| crystal | space group | system | method | remark | result | experimental value |
|---|---|---|---|---|---|---|
| Cl2 Cs1 I1 (11-20) | R-3m | film 9.0 angstroms in thickness | MACE-MPA-0 (machine-learned potential) | - | surface energy γ 0.06 J/m^2 | - |
| Ba2 Hf3 O12 Sn2 Zr1 | Cm | - | DFT-PBEsol | - | E_f -3.02 eV per atom | - |
| Co1 Cu5 | P-3m1 | substitutional Pd on the Cu site (site 1 of 3), x_Pd = 20% | rSCAN | - | N(E) within ~0.4 eV of EF 0.517 states/eV per atom; degree of spin polarisation around EF -40.08 %; net spin magnetization integrated over the cell 2.173 Bohr magnetons; largest atomic spin magnetic moment 2.056 Bohr magnetons | - |
| As1 In3 P2 (100) | I4/mmm | film 5.9 angstroms in thickness | DFT-r2SCAN | - | mean nearest-neighbour distance 2.713 angstrom; geometric slab thickness excluding atomic radii 4.073 angstrom; shortest interatomic contact 2.684 angstrom | - |
| ordered PbSe₀.₅Te₀.₅ (001) | P-1 | film 7.3 angstroms in thickness | HSE06@PBE | - | calculated direct band gap 0.758 eV | bulk PbSe0.5Te0.5 (alloy, Fm-3m): band gap = 0.3 eV (300 K, optical gap) |
| Ni3 Sb1 (100) | Pmmn | film 6.3 angstroms in thickness | DFT-PBEsol | doubtful: the k-mesh, or the interpolation on it, may be too coarse | N(E) within ~0.2 eV of EF 0.867 states/eV per atom | - |
| Mo1 Se2 Te2 W1 | P3m1 | substitutional Bi on the Se site (next to 3 Mo), 1 of 8 replaced | rev-vdW-DF2 | - | substitution energy E_sub 1.94 eV | - |
| N2 Ta1 W1 | Pmm2 | neutral N-site vacancy (next to 4 Ta and 2 W), calculated in a cell of 32 atoms | DFT-PBEsol | - | N(E) within ~0.4 eV of EF 0.348 states/eV per atom | - |
| C5 Ge1 Si2 (010) | Cm | film 4.5 angstroms in thickness | DFT-r2SCAN | - | mean nearest-neighbour distance 1.644 angstrom; geometric slab thickness excluding atomic radii 3.145 angstrom; shortest interatomic contact 1.419 angstrom | - |
| ordered W₀.₅Mo₀.₅Te₂ | P-6m2 | neutral Mo interstitial, 24-atom cell, μi = μi(pure element) | DFT (LDA) | doubtful: it includes the strain energy of another functional's geometry | ΔEf 2.42 eV | - |
| Ti1 W1 (100) | Cmmm | film 9.4 angstroms in thickness | DFT-PBEsol | - | N(E) within ~0.2 eV of EF 1.392 states/eV per atom | - |
| Cd1 In2 O6 Zn2 | R3m | - | DFT-HSE06 | - | calculated width of the largest electronic gap close to EF 1.899 eV; calculated HOMO-LUMO gap 1.899 eV | - |
| tetragonal zircon BiVO₄ (110) | I4₁/amd | film 5.2 angstroms in thickness | vdW-DF | - | E_vac − E_VBM 7.64 eV | - |
| C3 Ge1 Si4 | P-43m | substitutional N on the Ge site, x_N = 25% | TPSS | - | N(E) within ~0.4 eV of EF 0.049 states/eV per atom | - |
| Ag1 Mg1 Y1 | P31m | neutral Y-site vacancy, calculated in a cell of 27 atoms | DFT-r2SCAN | - | mean radial shift ⟨Δr⟩ of the defect's first neighbours (negative if inward) -0.095 angstrom; maximum change in position of a host atom 1.194 angstrom | - |
| Pd4 Pt2 Si3 | Amm2 | - | DFT-r2SCAN | - | N(E) within ~0.4 eV of EF 0.188 states/eV per atom | - |